Task: estimate the r2SCAN result for GeSi3C4 (space group P6_3mc, #186).
Answer: electronic contribution to the dielectric constant from r2SCAN 6.88

Task: estimate the the study of adsorption in HSE06+D4 (starting from r2SCAN's structures) result for TiW7(100) surface (space group P4/mmm, #123).
Answer: H adsorption energy (HSE06+D4) -1.27 eV

Q: What does r2SCANh give for AgIn8GaAl6O24 (space group P3m1, #156)?
A: The calculated E_gap with SO coupling is 1.86 eV, the density ρ is 6.13 g/cm^3 and the decomposition energy ΔEd (compound minus competing phases) is 70 meV/atom.

Task: estimate the r2SCAN+rVV10 result for Ti2V2O9 (space group C2/m).
Answer: ΔHf -2.86 eV per atom

Q: What does r2SCAN+rVV10 give for Ca5Cu2Ga2As4S2 (space group P6_3mc, #186)?
A: The cell volume per atom is 21.6 Å³ per atom.

Q: What does r2SCAN give for LiCo2O4 spinel?
A: The density ρ is 5.04 g/cm^3, the decomposition energy ΔEd (compound minus competing phases) is -26 meV/atom, the atomisation energy per atom is 4.72 eV per atom and the electronic DOS g(EF) is 0.60 per eV per atom.

Q: What does HSE06 give for CsBiO3 (space group P6_3/mmc, #194)?
A: The calculated Eg^dir is 2.80 eV and the calculated E_gap with SO coupling is 2.81 eV.

Q: What does r2SCAN give for YPaAs2 (space group P4/nmm) (remark: the magnetic order is undecided)?
A: The maximum local moment m_max is 0.43 μB, the magnetic polarization J is 0.00 T, the magnitude of the spin polarization at the Fermi level is 0.00 % and the lowest energy among non-FM spin configurations, referenced to FM is -2 meV per magnetic atom.

Task: estimate the a fit to the RPA's screening (on r2SCAN's bands) result for Bi3O4I (space group P4/mmm, #123).
Answer: range-separation parameter of the model dielectric function 1.28 Å⁻¹

Q: What does r2SCAN give for Ca6Au2Si9 (space group Fmmm, #69)?
A: The cell volume per atom is 22.0 Å³ per atom.

Task: estimate the r2SCAN+rVV10 result for V2Ga5(201) surface (space group P4/mbm, #127).
Answer: E_vac − EF 4.41 eV

Task: estimate the r2SCAN result for MgHf2ZnAl8 (space group Imm2, #44).
Answer: cell volume per atom 16.8 Å³ per atom

Task: estimate the r2SCAN result for Cu6IrO8(011) surface (space group Immm, #71).
Answer: surface energy 0.94 J m-2

Task: estimate the PBE0 result for ZrMo4C4 (space group C2/m, #12).
Answer: cell volume per atom 11.8 Å³ per atom

Q: What does r2SCAN+U give for TiV2MoO10 (space group P2_1, #4)?
A: The cell volume per atom is 15.2 Å³ per atom.

Task: estimate the r2SCAN result for CsKSn2O3(0001) surface (space group R-3m, #166) (remark: may be polar).
Answer: surface energy 0.39 J m-2

Task: estimate the r2SCAN with the RPA's correction result for a neutral missing Si atom (VSi) in B20 cobalt monosilicide (space group P2_13, #198).
Answer: RPA-corrected E_vac (most electronegative element) 1.85 eV

Q: What does r2SCAN give for ZnS (zinc(II) sulfide) (space group P4_2/mnm, #136)?
A: The density ρ is 3.93 g/cm^3, the decomposition energy ΔEd (compound minus competing phases) is 51 meV/atom and the atomisation energy per atom is 3.14 eV per atom.
In the lab, ZnS (hexagonal, P63mc) shows a density of 4.09 g/cm³. In the lab, ZnS (sphalerite, F-43m) shows a cohesive energy of 3.17 eV per atom.

Q: What does LDA give for V3RuSi8 (space group P4/mmm)?
A: The bulk elastic modulus is 203 GPa.

Task: estimate the r2SCAN result for Co2Ni5Al (space group I4/mmm, #139) (elements: metals).
Answer: energy cost of the most favourable interchange of two atoms of different species 0.18 eV

Q: What does r2SCAN give for Y2Co2O7 (space group Fd-3m, #227)?
A: The ΔHf is -2.37 eV per atom.

Q: What does r2SCAN give for Fe3Se4 (space group C2/m) (remark: the magnetic order is undecided)?
A: The maximum local moment m_max is 3.30 μB, the magnetic polarization J is 0.00 T, the magnitude of the spin polarization at the Fermi level is 0.00 % and the lowest energy among non-FM spin configurations, referenced to FM is -158 meV per magnetic atom.
Measurements on it find an ordered moment of 2.89 μB (monoclinic Cr3S4 type, powder, for Fe, 4.2 K, neutron diffraction) and a saturation magnetisation of 0.101 T (monoclinic, NiAs type with ordered vacancies, single crystal, 90 K, torque).

Task: estimate the r2SCAN result for Cs4IrSi22 (space group P4_2/mmc, #131).
Answer: ΔHf -0.03 eV per atom

Task: estimate the r2SCAN+rVV10 result for K2PbSnIBrCl4(001) surface (space group P-1, #2).
Answer: surface energy 0.21 J m-2

Q: What does r2SCAN+rVV10 give for YZrGe2 (space group Amm2, #38)?
A: The cell volume per atom is 20.4 Å³ per atom.

Task: estimate the r2SCAN result for Cs2B3C15 (space group P63/mmc).
Answer: density ρ 2.59 g/cm^3, decomposition energy ΔEd (compound minus competing phases) 73 meV/atom, atomisation energy per atom 6.77 eV per atom and electronic DOS g(EF) 0.10 per eV per atom

Q: What does r2SCAN+rVV10 give for TcSi7Se8S7F (space group P1, #1)?
A: The cell volume per atom is 24.8 Å³ per atom.

Task: estimate the r2SCAN result for WO3 (space group P-421m).
Answer: cell volume per atom 14.3 Å³ per atom
When WO3 (P21/c) is measured, the volume is 13.24 Å³/atom (diffraction).

Q: What does r2SCAN give for SrPd3O6 (space group Cmmm, #65)?
A: The ΔHf is -1.09 eV per atom.

Task: estimate the r2SCAN result for GeSeS (space group C2/c, #15).
Answer: electronic contribution to the dielectric constant from r2SCAN 5.52

Task: estimate the r2SCAN result for Hg2ZnBeTe4 (space group I-42m, #121) (face: (0 0 1)).
Answer: average surface energy of the equilibrium crystal shape 0.23 J m-2, surface area fraction of the dominant form on the equilibrium crystal shape 69 %, particle flatness (Wulff model) 1.1, elongation of the equilibrium morphology 1, sphericity Ψ of the equilibrium particle shape 0.91 and formation energy of a 5-nanometer particle -0.275 eV per atom

Task: estimate the r2SCAN result for Sc3Cu2ZnN (space group Fd-3m, #227).
Answer: magnetic moment per atom 0.00 μ_B/atom